We ran DFT-HSE06 on a (110) slab of cubic CeO<sub>2</sub> (9.5 Å thick layer) and found that its theoretical minimum direct band gap is 3.279 eV. Experimentally, bulk CeO2 (cubic fluorite, Fm-3m) has a smallest direct gap of 3.27 eV (powder, UV-vis absorption).